We ran PET-OMat-S (machine-learned potential) on intermetallic Li2Mg4PtNi (space group R-3m) and found that its shear modulus (VRH average) is 31.49 GPa, its Young's modulus E in the Hill approximation is 80.71 GPa, its C11 is 113.2 GPa, its C12 is 41.65 GPa, its C13 is 30.47 GPa and its C33 is 122.7 GPa. We ran PW91 on MgZn3O4 (space group P3m1) and found that its computed band gap E_g is 1.3 eV. Measurements on MgZn3O4 (alloy, P63mc) find a band gap of 3.83 eV (film, optical absorption). When tetragonal BaTiO3 (at a pressure of 2 GPa) is calculated with DFT-PBEsol, the cell length a is 3.953 Å, the lattice parameter c is 4.020 Å, the volumetric mass density is 6.164 g/cc, the mean NN distance is 2.087 Å, the shortest Ti–neighbor distance in the first coordination shell is 1.850 Å and the d_max from Ti to its first coordination shell is 2.170 Å. As measured, BaTiO3 (P4mm) at ambient pressure has a density of 6.017 g/cm³ (theoretical (fully dense) density). As measured, BaTiO3 (tetragonal perovskite, P4mm) at ambient pressure has a = 3.995, c = 4.033 Å (powder, XRD Rietveld refinement). We ran DFT-r2SCAN on the mercury cobalt niobium oxide Hg2CoNb2O8 (space group C2/c) and found that its net spin moment is 0.2 μB/atom. We ran DFT-PBE on Ag6SiMoO8 (space group R3) (+2.25% biaxial strain in the (10-10) plane) (remark: doubtful) and found that its harmonic mean of the directional hole effective masses is 8.001 mₑ. When the calcium manganese aluminum silicide Ca3MnAl2Si3 (space group P6_3/mmc) is calculated with DFT-PBE, the cell length a is 4.181 Å and the lattice parameter c is 26.45 Å. We ran DFT (LDA) on BAs (space group P-6m2) and found that its shear modulus (VRH average) is 41.09 GPa, its Young's modulus E in the Hill approximation is 101.6 GPa, its C11 is 364.0 GPa, its C12 is 112.6 GPa and its C13 is 0.76 GPa. Experimentally, BAs (cubic, F-43m) has a shear modulus of 128 GPa and a Young's modulus of 388 GPa (single crystal). When the nickel indium antimonide Ni2InSb (space group P2_1) (at a pressure of 4 GPa) is calculated with DFT (LDA), the atomic volume is 15 A^3/atom.